Calculations on NiSe (P6_3mc) with rev-vdW-DF2 yield a density of states within about 0.2 eV of the Fermi level of 1.101 states/eV per atom, a mean Fermi velocity of 3.725 10⁵ m/s and an energy relative to the R3m structure of 144.9 meV/atom.
With PBEsol, we obtain for Ta2O5 (Pmm2) a volume of 12 Å³/atom. Measurements on Ta2O5 (Pmmm) find a volume of 12.73 Å³/atom (diffraction).
Calculations on Co8GeSi7 (Pm) with PBE yield a spin polarisation near the Fermi level of -15.54 % and a largest spin moment on one atom of 0.359 μB.
Calculations on Al2CoZr6 (P-62m) (+4.5% uniaxial deformation along [11-20]) with PET-OMat-S (machine-learned potential) yield an energy relative to the unstrained cell of 13.43 meV/atom and a uniaxial stress, positive in tension of 4.705 GPa.
With rVV10, we obtain for SnCa2GeF8 (P4mm) a formation energy of -3.1 eV/atom.
Calculations on NaK2Cl3 (I4/mmm) (-2% isotropic strain within the (001) plane) with PET-MAD-S 1.6 (machine-learned potential) yield an energy relative to the unstrained cell of 4.141 meV/atom and a mean in-plane stress, positive in tension of -1.248 GPa.
With r2SCAN, we obtain for HfCl4 (P2/c) (remark: doubtful) a mean electron effective mass of 3.18 m_e.
With GW (G0W0@LDA), we obtain for CuAu-I GaAlAs2 (-1.5% isotropic strain within the (110) plane) a calculated smallest direct gap of 1.355 eV.
With PBEsol+U, we obtain for NiMnCl4 (Cmmm) (+2.25% [001]/[010] shear strain) a largest spin moment on one atom of 4.579 μB.
With HSE06, we obtain for NbLuO4 (P-4m2) (at the lattice parameters of ScNbO4) a calculated band gap of 3.0 eV.
With LDA, we obtain for orthorhombic TaLaO4 a lattice constant a of 3.925 Å, a lattice constant b of 14.49 Å, a lattice constant c of 5.561 Å, a density of 8.064 g/cm³ and a mean distance to the nearest neighbour of 2.008 Å. When it is measured, a = 3.931, b = 14.793, c = 5.618 Å (diffraction, on the paper's own axes).
With LDA, we obtain for Zn2HgCdS4 (P3m1) (+2% isotropic strain within the (10-10) plane) a volume of 22 Å³/atom.
With PBE+D3(BJ), we obtain for CuAgS (Cmcm) an elastic Debye temperature of 211.9 K.
Calculations on Cs3BrI2 (P4/mmm) with PBEsol yield a mean electron effective mass of 0.29 m_e.
Calculations on Ge5SiN8 (F-43m) (+1.5% uniaxial deformation along [111]) with PBEsol yield a lattice constant a of 8.184 Å, a density of 6.101 g/cm³, a mean distance to the nearest neighbour of 1.890 Å, a shortest distance from N to its first shell of neighbours of 1.817 Å, a longest distance from N to its first shell of neighbours of 2.019 Å and a mean transverse strain of -0.192 %.
Calculations on SiGe (Pmm2) with PBE+SOC yield a calculated band gap of 0.5 eV. When Si0.5Ge0.5 (alloy, amorphous) is measured, the optical gap is 1.45 eV (film, hydrogenated a-Si,Ge:H, about 50 at.% Ge, glow discharge, Tauc plot).
Calculations on orthorhombic PtSi (Pnma) (-2% isotropic strain within the (001) plane) with PBEsol yield a longest distance from Pt to its first shell of neighbours of 2.906 Å and a strain normal to the (001) plane of 2.048 %.
With PBEsol, we obtain for ZnPbSe2 (R3m) a formation energy of -0.4 eV/atom.
With PBEsol, we obtain for Ti2W2C3Si (P-3m1) (+2.4% [11-20]/[1-100] shear strain) a density of states within about 0.4 eV of the Fermi level of 0.401 states/eV per atom, an energy relative to the unstrained cell of 2.710 meV/atom and a shear stress of 3.167 GPa.
With PBE, we obtain for rocksalt SnTe a shear modulus (Hill average) of 26.65 GPa, a Young's modulus (Hill average) of 66.94 GPa, an elastic constant C11 of 121.2 GPa, an elastic constant C12 of 7.98 GPa, an elastic constant C44 of 15.22 GPa and a Poisson's ratio (Hill average) of 0.256. Experiment gives it a shear modulus of 20.8 GPa (isotropic average of measured elastic constants), a Young's modulus of 51.2 GPa (ultrasonic pulse echo), a C11 of 112.5 GPa (298 K), a C12 of 7.5 GPa (298 K), a C44 of 9.7 GPa (single crystal) and a Poisson's ratio of 0.3 (ultrasonic pulse echo).
With PBE0@PBE, we obtain for AsI3 (R-3) (+2% axial strain along [1-100] at fixed cross-section) a calculated smallest direct gap of 3.538 eV.
With PET-OMat-S (machine-learned potential), we obtain for TaAlO4 (I4_1md) (+3% isotropic strain within the (001) plane) an energy relative to the unstrained cell of 20.24 meV/atom and a mean in-plane stress, positive in tension of 9.727 GPa.
With PBE, we obtain for ZrHfN2 (P4mm) (-2% isotropic strain within the (001) plane) a density of states within about 0.4 eV of the Fermi level of 0.286 states/eV per atom.
Calculations on Al2PSb (P-4m2) with PBE yield a formation energy of -0.3 eV/atom.
With PBE+D3(BJ), we obtain for Cu2ZnGeTe4 (I-42m) (+1% biaxial strain in the (100) plane) an energy relative to the unstrained cell of 1.086 meV/atom and a mean in-plane stress, positive in tension of 0.625 GPa.
With MACE-MPA-0 (machine-learned potential), we obtain for AlCuAg2 (P4/mmm) (at 16 GPa) a volume of 14 Å³/atom.
With r2SCAN, we obtain for ThP2C (R-3m) a calculated band gap of 0.0 eV.
With PBEsol, we obtain for WHfSbP (Imm2) (-2.4% isotropic strain within the (001) plane) (remark: doubtful) a mean Fermi velocity of 4.498 10⁵ m/s.
Calculations on In3GaTe2S2 (P3m1) (-0.75% biaxial strain in the (0001) plane) with PBE0@PBE yield a calculated band gap of 1.8 eV.
With HSE06@PBE, we obtain for β-CsCl (at 1 GPa) a calculated smallest direct gap of 6.399 eV. Measurements on CsCl (Pm-3m) at ambient pressure find a band gap of 8.3 eV.
With PET-MAD-S 1.6 (machine-learned potential), we obtain for HgCd2Zn2Se5 (P3m1) a bulk modulus of 51 GPa.
With r2SCAN, we obtain for Co7BiO12 (Im-3) a net magnetic moment of 0.1 μB/atom.